First-principles data

Crystal; Symmetry; System; Functional; Remark; Result; experimental value
PtCl3I; C2/m; +2.4% biaxial strain in the (001) plane, other dimensions held; rVV10; -; lowest q = 0 optical phonon frequency ν_opt (minus sign if imaginary) 50.21 1/cm; -
scrutinyite-type stannic oxide; -; ε_biax = +2.4% in the (001) plane; BLYP; -; calculated electronic band gap 0.4 eV; SnO2 (Pbcn): band gap = 3.74 eV (film, optical transmission)
C2 Si1 Ta2 W1; I4mm, tetragonal; -; r2SCAN+SOC; doubtful: it includes the strain energy of another functional's geometry; formation enthalpy -0.2 eV/atom; -
Li2 Na1 P2 Y1; P-3m1, trigonal; -; r2SCAN; -; formation enthalpy -1.1 eV/atom; -